First-principles data

PBE+D3 gives ordered Al0.5Ga1.5O3 (#146) ((0001)-plane biaxial strain: +2%) an average electron effective mass of 0.25 m_0.
DFT (PBEsol) gives B5P2As2Sb (#44) an average electron effective mass of 0.34 m_0.
DFT (PBE) predicts that cubic SrTiO3 (#221) (external pressure of 6 GPa) has an average electron effective mass of 0.53 m_0. When SrTiO3 (Pm-3m) is measured, the electron mass is 1.8 mₑ (roughly, a density-of-states mass, at light doping, below 9 K, from the electronic specific heat, on Nb-doped single crystals).
DFT (r2SCAN) gives Cs2SnBrClI4 (#107) an average electron effective mass of 0.34 m_0.
DFT-LDA predicts that a sheet of AlSe has an average electron effective mass of 0.35 m_0.
optB88-vdW predicts that PbGeSiO6 (#3) has an average electron effective mass of 0.64 m_0.
rev-vdW-DF2 gives ZnSnO3 (R3c) (-1.2% biaxial strain in the (0001) plane) an average electron effective mass of 0.17 m_0.
revPBE predicts that ScGaO3 (#155) has an average electron effective mass of 0.41 m_0.
DFT (PBEsol) gives ordered Hf0.75Zr0.25O2 (#121) (-3% [001] uniaxial strain, lateral dimensions fixed) an average electron effective mass of 0.73 m_0.
DFT (PBEsol) predicts that LaTaO4 (#115) has an average electron effective mass of 0.82 m_0.
optB88-vdW predicts that 2H-WS2 (P63/mmc) has an average electron effective mass of 0.58 m_0.
DFT (PBE) gives Nb2O5 (#55) ((010)-plane biaxial strain: +0.75%) an average electron effective mass of 0.98 m_0. In experiments on Nb2O5 (α), the electron mass is 4 m_e (oxygen-deficient, n-type, Seebeck effect).
DFT (PBEsol) gives LaNbO4 (#115) (remark: doubtful) an average electron effective mass of 0.65 m_0.
DFT-LDA predicts that cubic K2TeCl6 (external pressure of 4 GPa) has an average electron effective mass of 0.39 m_0.
mBJ gives In3PAs2 (#156) an average electron effective mass of 0.07 m_0.
DFT-LDA predicts that Pb2ZrSnO6 (P4mm) has an average electron effective mass of 0.35 m_0.
DFT (PBE) gives a freestanding sheet of ordered As2Se1.5S1.5 (uniaxially strained by +1% along a shortest lattice vector) an average electron effective mass of 1.07 m_0.
DFT-LDA predicts that Sc2GaAlO6 (#187) (external pressure of 8 GPa) has an average electron effective mass of 0.60 m_0.
SCAN predicts that HfSiN2O (#8) has an average electron effective mass of 0.95 m_0.
PBEsol+U gives LuZn3PAs2 (#187) (under uniaxial strain of -1% in the [0001] direction) an average electron effective mass of 0.11 m_0.
DFT-LDA gives SnHf3O8 (#156) ((0001)-plane biaxial strain: +0.5%) an average electron effective mass of 1.08 m_0.
DFT (PBE) gives LiLaMo2O8 (#82) (external pressure of 8 GPa) (remark: doubtful) an average electron effective mass of 4.59 m_0.
DFT-LDA predicts that LiAgS (#216) has an average electron effective mass of 0.10 m_0.
DFT (PBE) gives PbSiC2 (#156) an average electron effective mass of 0.15 m_0.
DFT (r2SCAN) predicts that MgCd5S3Se3 (#156) has an average electron effective mass of 0.14 m_0.
DFT (PBEsol) predicts that γ-Ge3N4 (Fd-3m) (at 6 GPa) has an average electron effective mass of 0.38 m_0.
DFT-LDA predicts that GaAl3P3As (#160) (under uniaxial strain of +1% in the [0001] direction) has an average electron effective mass of 0.34 m_0.
DFT (PBE) gives ZrGeO4 (#125) an average electron effective mass of 0.98 m_0.
DFT (PBE) gives Sn2Pt2S7Se (#8) an average electron effective mass of 0.46 m_0.
DFT (PBEsol) gives PbZn3Se2Te2 (#6) an average electron effective mass of 0.34 m_0.
DFT (r2SCAN) gives Ba2BiNbO6 (#38) (remark: doubtful) an average electron effective mass of 3.86 m_0.
DFT-LDA gives Y2Ge2O5 (#164) an average electron effective mass of 0.41 m_0.